First-principles data

We ran HSE06 hybrid DFT on scandium orthoniobate in #216 (on the lattice of AlNbO4) and found that its calculated minimum direct band gap is 6.606 eV. In experiments on unstrained ScNbO4 (monoclinic wolframite-type, P2/c), the band gap is 4.8 eV (powder, UV-vis diffuse reflectance).
When W2SeS2Te in #8 (+1% uniaxial strain along [001]) is calculated with DFT-LDA, the calculated minimum direct band gap is 0.636 eV.
When SiBiTe3 in #148 is calculated with PBEsol+D3(BJ), the calculated minimum direct band gap is 0.304 eV. In experiments on SiBiTe3 (R-3), the band gap is 0.25 eV (infrared absorption edge).
When InCl in Cmcm (+1.5% biaxial strain in the (001) plane) is calculated with HSE06 hybrid DFT, the calculated minimum direct band gap is 1.952 eV.
We ran GW (G0W0@r2SCAN) on AlB2P2As in #119 and found that its calculated minimum direct band gap is 1.575 eV.
When lead hafnium oxide in #160 is calculated with N12-SX, the calculated minimum direct band gap is 4.333 eV. When PbHfO3 (perovskite, Pbam) is measured, the band gap is 3.4 eV (optical measurement).
When CsIF in #139 is calculated with HSE06 hybrid DFT, the calculated minimum direct band gap is 3.139 eV.
When Ga2Al2BAs5 in #160 is calculated with r2SCAN meta-GGA, the calculated minimum direct band gap is 0.410 eV.
We ran AM05 on Sc2S3 in R-3 and found that its calculated minimum direct band gap is 1.646 eV. Experiment gives Sc2S3 (Fddd) a band gap of 2.78 eV.
We ran HSE06 hybrid DFT on Al2BAs3 in #119 and found that its calculated minimum direct band gap is 1.640 eV.
We ran DD-r2SCANH on SbNO in #9 (+1% biaxial strain in the (001) plane, other dimensions held) and found that its calculated minimum direct band gap is 4.098 eV.
We ran DD-PBE0 on Rb2AuBi in Cmcm (on the lattice of Rb2AgBi) and found that its calculated minimum direct band gap is 1.459 eV.
We ran mTASK on Sn2PtS3Se3 in #156 (+1.2% uniaxial strain along [0001]) and found that its calculated minimum direct band gap is 1.976 eV.
We ran N12-SX on SrMg2P2 in #164 and found that its calculated minimum direct band gap is 2.977 eV.
We ran r2SCAN+D4 on BaMg2P2O8 in #147 and found that its calculated minimum direct band gap is 5.533 eV.
When MgCd2HgTe4 in Pm is calculated with r2SCAN meta-GGA, the calculated minimum direct band gap is 0.904 eV.
We ran DD-PBE0 on B-vanadia in #15 (+4.5% shear strain between [001] and [010]) and found that its calculated minimum direct band gap is 2.571 eV. Experimentally, unstrained V2O5 (Pmmn) has a smallest direct gap of 2.3 eV (powder, diffuse reflectance).
We ran HSE06 hybrid DFT on In2GaAs3 in Imm2 and found that its calculated minimum direct band gap is 0.562 eV.
When KCdTlCl6 in #149 is calculated with evGW@r2SCAN, the calculated minimum direct band gap is 5.727 eV.
When Pb3CdSSe3 in Imm2 (-0.5% biaxial strain in the (001) plane) is calculated with HSE06 hybrid DFT, the calculated minimum direct band gap is 1.570 eV.
We ran HSE06 hybrid DFT on Bi2Ge2O7 in C2/m and found that its calculated minimum direct band gap is 3.158 eV and its directionally averaged hole effective mass (harmonic mean) is 1.093 mₑ.
We ran DD-RSH-CAM on RbLiCdO2 in #156 and found that its calculated minimum direct band gap is 3.859 eV.
We ran DFT (PBEsol) on Ba2SSe in #166 (-2.4% uniaxial strain along [0001], other dimensions held) and found that its calculated minimum direct band gap is 1.971 eV.
We ran HSE06 hybrid DFT on cubic germanium monotelluride in #225 and found that its calculated minimum direct band gap is 0.478 eV.